Computed values

| Formula | Symmetry | Theory | Result | experiment |
|---|---|---|---|---|
| ordered Hg₀.₅Zn₀.₅Se₀.₅S₀.₅ | R3m, #160 | HSE06+D3 | computed minimum direct band gap 1.28 eV; mass density 6.66 g cm⁻³; decomposition energy ΔE_d (compound minus competing phases) 67 meV/atom | - |
| WAg₂O₄ | Pnnm, #58 | HSE06 | computed minimum direct band gap 3.33 eV; mass density 7.68 g cm⁻³; decomposition energy ΔE_d (compound minus competing phases) -3 meV/atom | WAg2O4 (Fd-3m): band gap = 3.21 eV (powder, diffuse reflectance); WAg2O4 (high-temperature, Pnn2): density = 7.88 g/cm³ |
| Ba3GeO5 | I4/mcm | HSE06 | computed minimum direct band gap 4.55 eV | - |
| cubic ZrBaO₃ | Pm-3m, #221 | B3LYP | computed minimum direct band gap 5.30 eV; computed band gap in the presence of spin-orbit coupling 4.99 eV; mass density 6.06 g cm⁻³; decomposition energy ΔE_d (compound minus competing phases) -46 meV/atom | smallest direct gap = 4.89 eV (cubic perovskite, UV-visible transmittance), band gap = 4.8 eV (cubic perovskite, powder, UV-visible spectroscopy), density = 6.26 g/cm³ (cubic, theoretical density) |
| CdAg₂SiTe₃Se | Cm, #8 | HSE06 | computed minimum direct band gap 1.09 eV; computed band gap in the presence of spin-orbit coupling 0.95 eV; mass density 5.63 g cm⁻³; decomposition energy ΔE_d (compound minus competing phases) 34 meV/atom | - |
| AgZnInSe3 | Cm | HSE06 | computed minimum direct band gap 0.92 eV; computed band gap in the presence of spin-orbit coupling 0.90 eV | - |
| MgAlO₄B | Ccc2, #37 | HSE06 | computed minimum direct band gap 6.65 eV | - |
| In₃YS₆ | P2₁/m, #11 | HSE06 | computed minimum direct band gap 2.26 eV | - |